Simulation summary

Co1 O1 Pd1 S1 (R3m), +2% biaxial strain in (11$\bar{2}$0), no Poisson relaxation; PBEsol (remark: doubtful); density of states within about 0.2 eV of the Fermi energy 0.461 states/eV per atom
Co (cobalt metal) (I4/mmm); PBEsol; density of states within about 0.2 eV of the Fermi energy 1.354 states/eV per atom; mean Fermi velocity ⟨v$_{F}$⟩ 3.354 10⁵ m/s; DOS spin polarization near E$_{F}$ -78.63 %; highest spin moment of any atom 1.800 μ_B; vs expt.: Co (phase not stated): ordered moment 1.71 μB (for Co, spin moment, 3d plus 4s, neutron diffraction)
Hf1 Ti1 (Pmm2); PBE; density of states within about 0.2 eV of the Fermi energy 0.887 states/eV per atom
Co1 Pd1 (R$\bar{3}$m); PBEsol; density of states within about 0.2 eV of the Fermi energy 1.085 states/eV per atom; mean Fermi velocity ⟨v$_{F}$⟩ 3.596 10⁵ m/s; DOS spin polarization near E$_{F}$ -73.72 %; highest spin moment of any atom 1.970 μ_B; relative total energy (P$\bar{6}$m2 phase taken as zero) 7.84 meV per atom; vs expt.: Co1 Pd1 (alloy, Fm-3m): ordered moment 2 μB (for Co, neutron diffuse scattering)
WMo3N4 (P-3m1), +4.5% biaxial strain in the (0001) plane, other dimensions held; PW91; density of states within about 0.2 eV of the Fermi energy 0.455 states/eV per atom
Co2 Ir1 Pd2 Si5 (P4mm); PBE; density of states within about 0.2 eV of the Fermi energy 0.581 states/eV per atom
Be1 Fe1 Ni2 (P4/mmm), ε$_{biax}$ = +0.75% in the (001) plane; optB88-vdW; density of states within about 0.2 eV of the Fermi energy 0.534 states/eV per atom; DOS spin polarization near E$_{F}$ -22.99 %; highest spin moment of any atom 2.642 μ_B
Ge2 Sr1 Zn2 (I4/mmm), ε$_{biax}$ = +2% in the (001) plane; revPBE; density of states within about 0.2 eV of the Fermi energy 0.222 states/eV per atom
Ge1 Si4 Sn3 (P2), uniaxial strain ∥ [010]: +3%; PBEsol; density of states within about 0.2 eV of the Fermi energy 0.054 states/eV per atom; E$_{strain}$ 5.449 meV per atom; axial stress under uniaxial loading (tensile positive) 2.375 GPa
Zr4TiN5 (C2/m), +3% biaxial strain in the (001) plane, other dimensions held; PBE; density of states within about 0.2 eV of the Fermi energy 0.416 states/eV per atom; average in-plane stress (σ$_{xx}$ + σ$_{yy}$)/2 (tensile > 0) 15.16 GPa
Ge2 Hf1 Si2 Ti3 (Pm); PBE; density of states within about 0.2 eV of the Fermi energy 0.295 states/eV per atom
CsCl-type PdIn; r2SCAN; density of states within about 0.2 eV of the Fermi energy 0.318 states/eV per atom; mean Fermi velocity ⟨v$_{F}$⟩ 11.41 10⁵ m/s; T$_{m}$ 1159 K; vs expt.: melting point 1285 °C (CsCl type)
Si3 Sn1 (P2$_{1}$/m), in the unit cell of GeSi$_{3}$; r2SCAN (remark: doubtful); density of states within about 0.2 eV of the Fermi energy 0.135 states/eV per atom
Cr3 N4 Ti1 (Pm$\bar{3}$m); PBEsol (remark: not the ground state); density of states within about 0.2 eV of the Fermi energy 0.752 states/eV per atom; DOS spin polarization near E$_{F}$ 51.49 %; Hill-averaged shear modulus G$_{H}$ 158.3 GPa; modulus of elasticity (Hill average) 397.2 GPa; C$_{12}$ 126.0 GPa; C$_{44}$ 128.5 GPa
Ce1 O1 Te1 (P3m1); PBE (remark: doubtful); density of states within about 0.2 eV of the Fermi energy 0.727 states/eV per atom; DOS spin polarization near E$_{F}$ 29.97 %
Ge1 Si1 Ta1 (P4/mmm); PBEsol; density of states within about 0.2 eV of the Fermi energy 0.268 states/eV per atom